DFT results

monoclinic ordered Hg0.25Zn0.75S (010) (Cm), 3.9 Å film; GGA-PBE; surface energy γ: 0.20 J/m^2
tetragonal InGa2As3 (I-4m2), Ti-for-In substitution, 1 in 5; GGA-PBEsol; lattice parameter along the a axis: 4.058 Å; cell length c: 17.65 Å; mean dopant-site bond length (CN = 4): 2.484 Å; relative change in volume per atom: -1.121 %
trigonal HfSnS2Te2 (P3m1), Bi-for-Sn substitution, under -0.5% of biaxial strain in the (0001) plane, 1 in 4; PBE+D3(BJ); DOS near E_F (about ±0.4 eV): 0.297 states/eV per atom
BaFe2S3 (Cmcm); GGA-PBE (remark: doubtful); lattice parameter along the a axis: 8.754 Å; lattice constant b: 10.72 Å; cell length c: 5.178 Å; mass density: 4.719 g/cc; average distance from each atom to its closest neighbor: 2.351 Å; separation of the closest pair of atoms: 2.169 Å; vs experiment: a = 8.795, b = 11.244, c = 5.292 Å (powder XRD at room temperature, on the paper's own axes)
hcp Ru (0001) (P63/mmc), 17.0 Å film; GGA-PBE; DOS near E_F (about ±0.2 eV): 1.029 states/eV per atom
δ′-NbN; r2SCAN+rVV10; DOS near E_F (about ±0.4 eV): 0.180 states/eV per atom
rhombohedral Al2NP (11-20) (R3m), 3.4 Å film; HSE; E_vac − E_CBM: 2.90 eV
hexagonal TaC (P63mc), neutral missing C atom (site 1 of 2), 32-atom cell; r²SCAN; DOS near E_F (about ±0.4 eV): 0.383 states/eV per atom
monoclinic SnSi2Ge3 (010) (Cm), 4.0 Å film, hydrogen-capped; GGA-PBE; computed VBM–CBM gap: 2.02 eV
In2GaAl3As6 (Cm); optB88-vdW; heat of formation: -0.42 eV/atom
TaAl (P-6m2), (11-20) surface, 7.3 Å film; r²SCAN; DOS near E_F (about ±0.2 eV): 0.565 states/eV per atom
Sc2Ge2S5, N-for-S substitution (next to 6 Ge) in a sheet, 20% N; HSE; computed largest E_g near the Fermi energy: 0.766 eV; computed E_gap (HOMO-LUMO): 0.000 eV
monoclinic ordered Ge0.5Si2.5N4 (Pm), C-for-N substitution (site 6 of 8), 1 in 24; MACE-MPA-0 (machine-learned potential); substitution energy: 2.68 eV
Au5Ag (C2/m), (110) surface, 5.4 Å film; GGA-PBEsol; work function Φ: 5.08 eV
trigonal PtNiAl3 (P3m1); GGA-PBE (remark: without LO-TO splitting); maximum zone-center phonon frequency (no LO-TO splitting): 367 cm-1
chalcopyrite AgGaS2 (I-42d), (110) surface, 5.9 Å film; GGA-PBE; E_vac − E_VBM: 5.97 eV